{"formula": "YNi4Si", "sg": "Cmmm", "xc": "r²SCAN", "shear modulus [GPa]": 79, "Young's modulus (Y) [GPa]": 205}
{"formula": "indium monochloride", "sg": "P4/nmm", "xc": "r2SCAN+rVV10", "atomic volume [Å3/atom]": 28.4, "experimental value": "InCl (P213): volume 29.56 Å³/atom (diffraction)"}
{"formula": "NiVF8", "sg": "P-1", "xc": "r2SCAN+U", "atomic volume [Å3/atom]": 13.8}
{"formula": "Ti2TcMn", "sg": "Fm-3m", "xc": "GGA-PBEsol", "E_f [eV atom⁻¹]": -0.34}
{"formula": "Li2PS3", "sg": "P-31m", "xc": "HSE", "computed Eg (direct) [eV]": 3.66, "experimental value": "Li2PS3 (trigonal P321): band gap 3.74 eV (powder, diffuse reflectance spectroscopy)"}
{"formula": "La2CrVO6", "sg": "P21/c", "xc": "HSE", "computed Eg [eV]": 2.74}
{"formula": "ScCo4P2", "sg": "P42/mnm", "xc": "r²SCAN", "maximum local magnetic moment [μ_B]": 1.08, "Js [T]": 0.00, "absolute value of the spin polarization at EF [%]": 0.0, "magnetic energy difference ΔE = E_other − EFM (lowest-energy other order) [meV per magnetic atom]": -17}
{"formula": "sodium iodate", "sg": "R3m", "xc": "r2SCAN+rVV10", "atomic volume [Å3/atom]": 17.2, "experimental value": "NaIO3 (Pna21): volume 14.94 Å³/atom (diffraction)"}
{"formula": "MnSb4Se7", "sg": "C2/m", "xc": "r2SCAN+rVV10", "total magnetic moment per atom [μ_B/atom]": 0.00}
{"formula": "NbCo7", "sg": "Fm-3m", "case": "double counting: fixed, kelvin: 600", "xc": "PBEsol+DMFT at 600 K with a fixed double counting", "share of the density of states projected onto magnetic ions at the poorer gap edge in dynamical mean-field theory (0 if there is no gap or a wide band sets it) [%]": 0.0, "DMFT average long-lived local moment per Co atom [μ_B]": 0.5}
{"formula": "B12O17Cl2", "sg": "C2", "xc": "r2SCAN+rVV10", "E_f [eV atom⁻¹]": -2.42}
{"formula": "HoCo4B4", "sg": "P42/nmc", "xc": "GGA-PBE", "calculated density [g/cm³]": 8.48, "E_compound − E_competing phases [meV/atom]": 10, "total density of states (TDOS) at EF [per eV per atom]": 0.66}